Crystal, Space group, Case, measured, Functional, Mean atomic volume [Å³/atom]
Y4SeO2, R-3m, -0.5% biaxial strain in the (11-20) plane, -, HSE06, 19
Na2MgH4, "I4/mmm, tetragonal", -, -, optB86b-vdW, 12
B4NP2As, "P3m1, trigonal", -, -, r²SCAN, 11
PtCo2Ni2Si10, "R3m, rhombohedral", at 3 GPa, -, HSE06, 13
Ti2Ta2Ru2Co3Ni3, R3m, -, -, r²SCAN, 13
MnFe2In, "P4/mmm, tetragonal", -, -, PBEsol, 14
NiFe3O6, "Cmmm, orthorhombic", -1.5% uniaxial strain along [001], -, HSE06, 10
HfTiSnS6, "R-3, rhombohedral", R-3 order with 0% unlike pairs, -, HSE06+D3, 22
Au4Ag3CdIn, "P-1, triclinic", P-1 order with 100% unlike pairs, -, PET-OMat-S (machine-learned potential), 19
Sr3Ca3Sn10, C2, -, -, HSE12s, 30
monoclinic Pt3Si, -, -1.5% biaxial strain in the (001) plane, -, PBEsol, 14
Be3HgSe4, "P-43m, cubic", -, -, r²SCAN, 20
TaNi6Cd, "P4/mmm, tetragonal", -, -, r²SCAN, 12
lime (CaO), -, +2.4% uniaxial strain along [110], "unstrained CaO (Fm-3m): volume 13.95 Å³/atom (298 K, diffraction)", PBEsol, 14
SrMg2Hg6, "Immm, orthorhombic", +3.6% biaxial strain in the (001) plane, -, r²SCAN, 26
BaPbSeTe, R3m, -, -, PBEsol, 35
CuZnS2O8, "C2/m, monoclinic", +1.5% biaxial strain in the (001) plane, -, PBEsol, 11
TaCoIrAl5, "P2, monoclinic", P2 order, -, r²SCAN, 14
HgZn4SeTe4, Cm, at 1.5 GPa, -, HSE06, 28
Ir3Fe3Pd, "Cmcm, orthorhombic", -, -, PET-OMat-S (machine-learned potential), 14
Pt7In3, C2/m, at 2.5 GPa, -, PBEsol, 16
Pb2AlGaSn2H2, "P3m1, trigonal", -, -, PBEsol, 21
Ru5CoNi2, "I4/mmm, tetragonal", at 4 GPa, -, PBEsol, 12
Ag2HgSnS2Te2, "Fmm2, orthorhombic", -, -, r²SCAN, 29